Simulation summary

Calculations on Cu2HgSiSe4 (space group I-42m) with r2SCAN50 yield a calculated band gap of 3.4 eV.

Calculations on PdTa (space group P4/nmm) (+0.8% uniaxial strain along [100]) with HSE06 yield a density of states within about 0.2 eV of the Fermi level of 0.362 states/eV per atom, a mean Fermi velocity of 6.034 10⁵ m/s, an energy relative to the unstrained cell of 0.538 meV/atom and a uniaxial stress, positive in tension of 1.248 GPa.

Calculations on AlCo2Cr (space group Fm-3m) (+2% biaxial strain in the (001) plane) with r2SCAN yield a net magnetic moment of 0.8 μB/atom. Experiment gives unstrained AlCo2Cr (Fm-3m) a saturation moment per atom of 0.388 μB (at 4.2 or 5 K).

With r2SCAN+D3(BJ), we obtain for GaIn3Se4I4 (space group P1) a formation energy of -0.8 eV/atom.

With PBEsol, we obtain for reidite (zirconium(IV) silicate) a volume of 10 Å³/atom. In the lab, ZrSiO4 (I41/a) shows a volume of 10.09 Å³/atom (diffraction).

With PET-MAD-S 1.6 (machine-learned potential), we obtain for HgPbF6 (space group R-3) a formation energy of -1.9 eV/atom.

With vdW-DF2, we obtain for TaNi2Si2 (space group I4/mmm) a formation energy of -0.2 eV/atom.

Calculations on ZnCdMg2O4 (space group P-4m2) (at 6 GPa) with HSE06 yield a calculated band gap of 3.0 eV.

Calculations on fcc calcium metal (space group Fm-3m) (-1.5% uniaxial strain along [111]) with LDA yield a resistivity times mean free path, ρλ (in the basal plane) of 14.48 10⁻¹⁶ Ω m², a resistivity times mean free path, ρλ (along c) of 18.32 10⁻¹⁶ Ω m², an energy relative to the unstrained cell of 0.929 meV/atom and a uniaxial stress, positive in tension of -0.546 GPa.

Calculations on In5PAsSb3 (space group Imm2) with PBE0 yield a calculated band gap of 0.7 eV.

Calculations on lithium metagermanate (Li2GeO3) (space group P2_12_12_1) with r2SCAN yield a formation energy of -2.0 eV/atom.

Calculations on Bi2STeBr2 (space group P3m1) (on the lattice of Bi2STeCl2) with HSE06+D3 yield a calculated smallest direct gap of 1.661 eV.

Calculations on Nb3C (space group Immm) with PBEsol (remark: without LO-TO splitting) yield a highest zone-center phonon frequency of 715 cm-1.

Calculations on Sn2Si2Ge (space group R3m) with r2SCAN (remark: without LO-TO splitting) yield a highest zone-center phonon frequency of 408 cm-1.

Calculations on wurtzite-stannite Cu2CdSiS4 (on the lattice of MnCu2SiS4) with PBEsol yield a lowest optical phonon at the zone centre (negative if imaginary) of 43.12 cm⁻¹.

With PET-OMAD-S (machine-learned potential), we obtain for TiZrHfN2 (space group R3m) an elastic constant C44 of 90.04 GPa, a Poisson's ratio (Hill average) of 0.277, a longitudinal speed of sound in a polycrystal of 6.084 km/s, a transverse speed of sound in a polycrystal of 3.381 km/s and an elastic Debye temperature of 477.6 K.